Calculated properties

compound, space group, system, method, remark, result, experiment
In4TeSeS2, Cm, "sheet, 1 layer", r²SCAN+D4, doubtful: it includes the strain energy of another functional's geometry, formation enthalpy -0.59 eV atom⁻¹, -
WMo2S6, -, "neutral W antisite on the Mo site in a sheet, cell size N_atoms = 36", PBEsol, -, ionization energy 5.88 eV, -
scheelite-type PbWO4, I41/a, "(001) surface, 11.9 Å film", WC, -, surface energy 0.32 J/m², -
triclinic Ba4Sn3PbS8, #1, -, LDA, -, mean atomic volume 27.5 Å³/atom, -
MoS2, -, sheet, PBEsol, -, computed widest gap in the density of states around EF 1.814 eV; computed E_LUMO − E_HOMO 1.814 eV, -
cubic ordered InSb0.75As0.25, #215, "neutral As antisite on the In site, 32-atom host supercell, chemical potentials taken from the elemental phases", PBEsol, -, defect formation energy 1.27 eV, -
monoclinic CoAs2, #14, -, PBE, doubtful: it includes the strain energy of another functional's geometry, formation enthalpy -0.27 eV atom⁻¹, formation enthalpy -92.1 kJ/mol
Si3H, -, "atomically thin sheet, fluorine replacing the outermost hydrogen", HSE06, -, conduction band minimum below the vacuum level 5.71 eV, -
Cu2SSe, P3m1, "Sb substituting for Se (site 3 of 3), 16.7% Sb", PBE, -, average DOS within approximately ±0.4 eV of the Fermi level 0.345 states/eV per atom, -
MgCd3S4, Pm-3m, -, PET-OMat-S (machine-learned potential), -, "highest Gamma-point phonon wavenumber of the calculated cell 258.5 cm⁻¹; E_mix (ref. CdS and MgS, both Fm-3m) 18.35 meV per atom", -
hexagonal WVS4, #187, "Cr-for-W substitution, 1-in-4 replacement", vdW-DF-cx, doubtful: it includes the strain energy of another functional's geometry, energy of substitution 0.56 eV, -
tetragonal LiFeO2, #141, -, PBEsol, -, a-axis lattice constant 3.990 Å; lattice parameter c 8.167 Å; density 4.842 g/cm³; average nearest-neighbor distance ⟨dNN⟩ 1.971 Å; shortest interatomic distance d_min 1.963 Å, "a = 4.047, c = 8.746 Å (powder, 295 K, time-of-flight neutron diffraction); LiFeO2 (cubic, Fm-3m): density 4.368 g/cm³ (single crystal)"
monoclinic CsInSe3, #14, -, LDA, doubtful: it includes the strain energy of another functional's geometry, formation enthalpy -0.70 eV atom⁻¹, -
tetragonal NaLiSc2Te4, #123, -, PBE, -, a-axis lattice constant 6.032 Å; lattice parameter c 5.854 Å, -
AlCu, P-6m2, "(11-20) surface, 6.9 Å film", PET-OMat-S (machine-learned potential), -, surface energy 1.17 J/m², -
monoclinic ordered Sb2Se1.5Te1.5, #12, -, PBE, -, formation enthalpy -0.18 eV atom⁻¹, -